First-principles data

revTPSS run on Ti₂PdPtGeSi [Pmm2, No. 25], 1 + 1 superlattice finished: cell volume per atom = 17 A^3/atom
DFT (r2SCAN) run on Zn₂PBr, sheet, two layers, parallel, Br over Br (remark: doubtful) finished: ionization energy = 4.5 eV
PET-OMat-S (machine-learned potential) run on YAl₂SiGe [P3m1, No. 156], 1 + 1 superlattice finished: Debye characteristic temperature from elastic data = 387.5 K
DFT (PBEsol) run on HgPbMg₂Se₄ [P3m1, No. 156], 1 + 1 superlattice (remark: doubtful) finished: hole effective mass (harmonic mean over directions) = 0.269 m0
DFT (LDA) run on PbI2, sheet, two layers, parallel, I over a deeper I finished: calculated E_gap = 2.3 eV
DFT (LDA) run on ScInAlN₃ [Imm2, No. 44] finished: calculated E_gap = 1.8 eV
PBE+D3(BJ) run on WS₂, sheet, two layers, parallel, S over W (remark: doubtful) finished: ionization energy = 5.3 eV
PBE+D3(BJ) run on PtClBr, sheet, two layers, parallel, Br over Br finished: density of states within about 0.2 eV of the Fermi energy = 1.872 states/eV per atom, binding energy per unit area between the two layers = 0.387 J m-2
hybrid DFT (HSE06) run on AlGaO3 [Cm], 2 + 2 superlattice finished: calculated E_gap = 4.9 eV [measured: AlGaO3 (alloy, R-3c): band gap = 6.45 eV (film, XPS energy-loss onset)]
DFT (PBEsol) run on SnSiCS, sheet (remark: doubtful: it includes the strain energy of another functional's geometry) finished: formation energy from the elements = 0.3 eV per atom
DFT (PBEsol) run on MnFeC₂O₆ [R32, No. 155], 2 + 2 superlattice (remark: not the ground state) finished: bulk elastic modulus = 118 GPa
PET-OMAD-S (machine-learned potential) run on Li₃PSe₂S₂ [Fmm2, No. 42], 1 + 1 superlattice finished: cell volume per atom = 21 A^3/atom
SevenNet-l3i5 (machine-learned potential) run on Ta4GeSi7 [Imm2] finished: formation energy from the elements = -0.4 eV per atom
DFT (LDA) run on ScBiSe2Te, sheet, two layers, turned 180°, Te over Bi (remark: doubtful) finished: ionization energy = 4.1 eV
SevenNet-0 (machine-learned potential) run on ordered InSb₀.₅As₀.₅ [P3m1, No. 156], 1 + 1 superlattice finished: cell volume per atom = 33 A^3/atom
DFT (PBE) run on Heusler Co₂FeGe [Fm-3m, No. 225] finished: formation energy from the elements = -0.2 eV per atom [measured: formation enthalpy = -46 kJ/mol (give or take 0.022, at 298 K, by direct synthesis calorimetry)]
DFT (PBE) run on Sc4AlInN6 [Pmmn], 2 + 2 superlattice finished: electron band mass = 0.39 m0
WC run on Co2AgZn [C2/m] finished: net spin moment = 0.7 μ_B/atom
DFT (LDA) run on HfZrSe₂Te₂ [C2/m, No. 12], 2 + 2 superlattice finished: cell volume per atom = 26 A^3/atom
SevenNet-0 (machine-learned potential) run on MgCdZn₂O₄ [P3m1, No. 156], 3 + 3 superlattice finished: formation energy from the elements = -1.6 eV per atom
MACE-MPA-0 (machine-learned potential) run on Ru₄Ir₂CoNi [Pmmn, No. 59], 2 + 2 superlattice finished: G_Hill = 178.9 GPa, VRH Young's modulus = 450.6 GPa
DFT (r2SCAN) run on Au2CuIn [Pmmm] finished: formation energy from the elements = -0.1 eV per atom
DFT (PBEsol) run on TaTiRu₂Rh₂Co₂ [Pmmm, No. 47], 2 + 2 superlattice finished: ρ = 11.92 g/cm^3, mean NN distance = 2.628 Å, lattice parameter a = 3.693 Å, b-axis length = 3.773 Å, lattice parameter c = 15.09 Å, average distance from Ta to its 12 nearest neighbors = 2.661 Å
Stillinger-Weber (force field) run on Zn₄TeSeS₂ [P-4m2, No. 115], 3 + 3 superlattice finished: cell volume per atom = 23 A^3/atom